First-principles data

Task: estimate the DFT (PBE) result for the (010) surface of CrB-type YSi (space group Cmcm).
Answer: vacuum work function 2.4 eV

Q: What does VASP (PBEsol) give for BP doped with beryllium (10^18 cm⁻³) and oxygen (10^16 cm⁻³) at a growth temperature of 1100 °C and an anion share of 1 (remark: an upper limit)?
A: The log10 of the solubility limit in cm⁻³ is 10.00.

Task: estimate the DFT (r2SCAN) result for BaCa2Ti2H14 (space group I4/mmm).
Answer: enthalpy of formation -0.6 eV atom⁻¹

Task: estimate the hybrid DFT (HSE06) result for Y2CI2 (space group #164).
Answer: computed minimum direct band gap 1.63 eV and crystallographic density Dx 5.08 g cm⁻³

Task: estimate the hybrid DFT (HSE06) result for ThNI (thorium nitride iodide) (space group #129).
Answer: computed minimum direct band gap 3.68 eV

Q: What does our DFT code (PBEsol) give for MoS2: monolayer MoS2 with 1 H added and 3 Mo removed, structure fb6acd?
A: The energy relative to the starting structure is -3.02 eV.

Task: estimate the DFT (r2SCAN) result for WIr2 (space group #12).
Answer: net spin moment 0.0 μ_B/atom

Q: What does r2SCAN+rVV10 give for ZrNBr (space group R-3m)?
A: The computed electronic band gap is 1.7 eV.

Task: estimate the DFT (PBEsol) result for thiogallate-type cadmium thioaluminate.
Answer: enthalpy of formation -1.0 eV atom⁻¹

Q: What does DFT (r2SCAN) give for KScCu2Sn2 (space group R-3m)?
A: The enthalpy of formation is -0.3 eV atom⁻¹.

Task: estimate the r2SCAN+rVV10 result for the (001) surface of Ba3SnO (space group Imma).
Answer: γ_surf 0.7 J/m^2

Task: estimate the r2SCAN+rVV10 result for BaInSnH (space group #156).
Answer: cell volume per atom 26 Å³ per atom

Task: estimate the DFT (r2SCAN) result for a (0 1 0) slab of PaSi (space group #63).
Answer: γ_surf 1.5 J/m^2

Q: What does DFT (PBEsol) give for LaEuAsSe (space group #123)?
A: The energy to promote an f electron to empty band states (Hubbard-I limit) is 1.2 eV.

Q: What does DFT (r2SCAN) give for CaDy4Pd2Bi (space group #140)?
A: The crystallographic density Dx is 8.87 g cm⁻³, the energy above the convex hull of competing phases is 54 meV per atom and the density of states at the Fermi energy is 0.80 per eV per atom.

Task: estimate the the study of a defect (r2SCAN, against HSE06's band edges) result for interstitial H (H(i)) in Li3IrF6 (space group #146).
Answer: defect formation energy for a midgap Fermi level, minimized over the allowed atomic chemical potentials 2.19 eV

Task: estimate the HSE06+D3 result for PbW2O7 (space group #36).
Answer: computed electronic band gap 1.2 eV

Q: What does r2SCAN+rVV10 give for a (0 0 1) slab of RbSiHSe (space group #11)?
A: The ionisation energy is 3.7 eV.

Q: What does r2SCAN Berry phase and orbital centroids give for the substitutional carbon complex occupying B(0,0), B(1,-1), B(1,1), N(0,-1), N(0,0) and N(1,1) in hexagonal boron nitride strained by (+1, 0)%?
A: The Stark difference dipole is 16.6 D.

Q: What does DFT (r2SCAN) give for Th2Ru2SnC (space group #71)?
A: The net spin moment is 0.0 μ_B/atom.

Q: What does DFT (PBE) give for ThGeS (space group #139)?
A: The cell volume per atom is 23 Å³ per atom.
In the lab, it shows a volume of 22.18 Å³/atom (diffraction).

Q: What does DFT (r2SCAN) give for LaOs2C2 (space group #70)?
A: The cell volume per atom is 14 Å³ per atom.

Task: estimate the drift-diffusion with the PBEsol/HSE06 barrier result for the HfN gate on 2.1 nm HfO2 with a 0.5 nm SiO2 interfacial layer and an oxygen plane incorporating 2 C and 1 N.
Answer: VGS(th) 0.181 V and channel carrier density ns 9.12 10¹²/cm²

Q: What does r2SCAN, with faces that a learned potential relaxed and DFT didn't give for EuSF (space group P4/nmm)?
A: The formation energy of a 5 nm nanoparticle from MLIP-relaxed slabs (no DFT relaxation) is -2.783 eV atom⁻¹.